Simulation summary

* α-quartz-type BeF2: r2SCAN+U formation energy from the elements -3.52 eV atom⁻¹ [expt.: formation enthalpy -1026.8 kJ/mol (quartz type, 298 K)]
* Ti2Os2Be (space group I4/mmm): r2SCAN+rVV10 formation energy from the elements -0.30 eV atom⁻¹
* OsF4 (space group Fdd2): DFT (r2SCAN) formation energy from the elements -1.77 eV atom⁻¹
* AcCdInO4 (space group P2_1/c): DFT (r2SCAN) formation energy from the elements -2.26 eV atom⁻¹
* CoNi7 (space group P4/mmm): DFT (r2SCAN) formation energy from the elements 0.00 eV atom⁻¹
* LiCoIn2 (space group Fm-3m): DFT (r2SCAN) formation energy from the elements -0.07 eV atom⁻¹
* GdRhC6 (space group R-3m): DFT (r2SCAN) formation energy from the elements -0.17 eV atom⁻¹
* Cs2KScF6 (space group Fm-3m): r2SCAN0 formation energy from the elements -3.67 eV atom⁻¹
* Mn5As2Se2 (space group P3m1): r2SCAN+rVV10 formation energy from the elements -0.58 eV atom⁻¹
* Ba3In2O5Cl2 (space group I4/mmm): DFT (r2SCAN) formation energy from the elements -2.52 eV atom⁻¹
* NaFe5O8 (space group R3m): DFT (r2SCAN) formation energy from the elements -1.67 eV atom⁻¹
* CoGa2 (space group Cmmm): DFT-PBE formation energy from the elements -0.27 eV atom⁻¹
* UZr2TaN4 (space group R3m): DFT (r2SCAN) formation energy from the elements -1.66 eV atom⁻¹
* CsAgHgS2 (space group I-4m2): DFT (r2SCAN) formation energy from the elements -0.59 eV atom⁻¹
* BaZr(BO3)2 (space group R-3): hybrid DFT (HSE06) formation energy from the elements -3.07 eV atom⁻¹
* CdCl2-type NiCl2 (space group R-3m): r2SCAN+rVV10 formation energy from the elements -1.11 eV atom⁻¹ [expt.: formation enthalpy -305.5 kJ/mol, or -1.055 eV/atom (CdCl2 type)]
* SrTiO3 (space group I4cm): DFT (r2SCAN) formation energy from the elements -3.45 eV atom⁻¹ [expt.: SrTiO3 (Pm-3m): formation enthalpy -1671 kJ/mol (298 K, Kubaschewski's thermochemical tables)]
* ordered Hg0.8Cd0.2O (space group C2): r2SCAN+rVV10 formation energy from the elements -0.62 eV atom⁻¹
* Ta8NiSe (space group P4/nmm): r2SCAN+rVV10 formation energy from the elements -0.19 eV atom⁻¹
* Rb2Mo4O13 (space group C2/m): DFT (r2SCAN) formation energy from the elements -2.10 eV atom⁻¹
* KSr(OH)Se·4H2O (space group P4mm): r2SCAN+rVV10 formation energy from the elements -1.31 eV atom⁻¹
* (Cl2O)(Cl2)2·H2O (space group P2_1): r2SCAN+D4 formation energy from the elements -0.32 eV atom⁻¹
* tetragonal LiMnO2 (space group I41/amd): r2SCAN+U formation energy from the elements -2.16 eV atom⁻¹ [expt.: formation enthalpy -836.3 kJ/mol]
* HfMoSi (space group P-62m): DFT (r2SCAN) formation energy from the elements -0.66 eV atom⁻¹